{"formula": "ordered NbSe0.5Te1.5", "case": "isolated sheet", "xc": "LDA", "electronic density of states near the Fermi level (within about 0.4 eV) [states/eV per atom]": 0.778}
{"formula": "CrB-type YGe", "sg": "Cmcm", "case": "(110) surface, 12.0 Å film", "xc": "PBE", "γ_surf [J m⁻²]": 1.5}
{"formula": "monoclinic ScLuSi2O7", "sg": "C2", "case": "neutral point defect v_Si, periodic cell with 33 atoms", "xc": "PBEsol", "net spin magnetic moment per cell [μ_B]": 4, "largest local spin magnetic moment μ_spin [μ_B]": 0.903}
{"formula": "fluorite-type cobalt disilicide(111)", "case": "15.4 Å thick film", "xc": "PBEsol", "WF [eV]": 5.1, "observed": "CoSi2 (Fm-3m): work function = 4.55 eV (polycrystal)"}
{"formula": "TaNb3", "sg": "Fm-3m", "case": "neutral Ta vacancy, 32-atom cell, Ta-rich", "xc": "PBE", "ΔEf [eV]": 2.4}
{"formula": "CuPt-ordered InP0.5As0.5", "sg": "R3m", "xc": "HSEsol", "computed VBM–CBM gap [eV]": 0.7}
{"formula": "InBP2", "sg": "R3m", "case": "(11-20) surface, 3.6 Å film", "xc": "r2SCAN+rVV10", "VBM depth below vacuum [eV]": 5.6}
{"formula": "monoclinic MgCdZnO3 (magnesium cadmium zinc oxide)", "sg": "Cm", "xc": "HSE06@PBE", "computed VBM–CBM gap [eV]": 2.4}
{"formula": "monoclinic Pd7Se2 (palladium selenide)", "sg": "P2_1/c", "case": "(010)-oriented surface, 10.7 Å thick film", "xc": "LDA", "remark": "doubtful: it includes the strain energy of another functional's geometry", "γ_surf [J m⁻²]": 1.5}
{"formula": "cubic Laves phase Al2Ca", "case": "point defect In_Al, 1 in every 16 substituted", "xc": "WC", "electronic density of states near the Fermi level (within about 0.4 eV) [states/eV per atom]": 0.511}
{"formula": "trigonal Sc2InN3 (scandium indium nitride)", "sg": "P-3m1", "case": "point defect Hg_In, +3% biaxial strain in the (0001) plane (cubic {111}), 1 in 4 substituted", "xc": "HSE06", "computed maximum gap around the Fermi energy [eV]": 1.939, "computed ε(lowest unoccupied) − ε(highest occupied) [eV]": 0.000}
{"formula": "α-calcium digermanide", "case": "point defect In_Ge (site 2 of 2), 1 in every 16 substituted", "xc": "PBE", "remark": "doubtful: it includes the strain energy of another functional's geometry", "substitution energy [eV]": 0.3}
{"formula": "monoclinic Na3AsS2Se2", "sg": "P2_1", "xc": "PBEsol", "ρ_calc [g cm⁻³]": 3.324, "average nearest-neighbor distance ⟨dNN⟩ [Å]": 2.490, "a-axis length [Å]": 7.160, "unit cell dimension b [Å]": 7.122, "c-axis length [Å]": 7.173, "lattice angle β of the conventional cell [degrees]": 91.96}
{"formula": "orthorhombic intermetallic Ru2PtNi", "sg": "Pmmm", "xc": "optB86b-vdW", "remark": "doubtful: it includes the strain energy of another functional's geometry", "formation enthalpy [eV per atom]": 0.1}
{"formula": "BaMgC2O6", "sg": "R-3m", "xc": "r2SCAN", "formation enthalpy [eV per atom]": -2.4, "observed": "formation enthalpy = -2351 kJ/mol, or -2.437 eV/atom (powder, 298.15 K, temperature dependence of the solubility product)"}
{"formula": "arsenopyrite iron arsenide sulfide(010)", "case": "11.2 Å thick film", "xc": "HSE06", "remark": "doubtful: the step to a band edge, which was taken from another method's bands, may not hold here", "VBM depth below vacuum [eV]": 5.1}
{"formula": "cubic perovskite barium zirconium oxide", "xc": "PBE", "low-frequency dielectric constant": 66, "observed": "static permittivity = 36 (cubic perovskite, ceramic, 300 K, dielectric spectroscopy)"}
{"formula": "hexagonal tungsten monophosphide (WP)", "sg": "P-6m2", "xc": "PBEsol", "a-axis length [Å]": 3.210, "c-axis length [Å]": 3.193, "ρ_calc [g cm⁻³]": 12.52, "average nearest-neighbor distance ⟨dNN⟩ [Å]": 2.446, "shortest nearest-neighbor distance [Å]": 2.446, "observed": "WP (MnP-type, Pnma): density = 12.3 g/cm³"}
{"formula": "rhombohedral K4HgAs2 (potassium mercury arsenide)", "sg": "R-3m", "xc": "PET-MAD-S 1.6 (machine-learned potential)", "cell volume per atom [Å³ per atom]": 38, "observed": "volume = 37.93 Å³/atom (diffraction)"}
{"formula": "monoclinic Hg3Cd3Se2STe3", "sg": "Cm", "xc": "PBE", "cell volume per atom [Å³ per atom]": 33}
{"formula": "chalcopyrite copper thiogallate(110)", "case": "7.5 Å thick film", "xc": "PBEsol", "VBM depth below vacuum [eV]": 5.4}
{"formula": "cubic Ti4CN3", "sg": "Pm-3m", "case": "neutral point defect v_Ti (next to 2 C and 4 N), 32-site supercell, all Δμ = 0 relative to the elemental phases", "xc": "PBE", "remark": "doubtful: it includes the strain energy of another functional's geometry", "ΔEf [eV]": 4.6}
{"formula": "Ga3AsSb2", "sg": "I-4m2", "case": "(100) surface, 8.5 Å film", "xc": "SCAN", "remark": "doubtful: it includes the strain energy of another functional's geometry", "γ_surf [J m⁻²]": 0.6}
{"formula": "boron nitride (BN)", "case": "point defect Si_B in a sheet, 1 in every 16 substituted", "xc": "HSE06@PBE", "remark": "doubtful", "electron affinity χ [eV]": 2.4}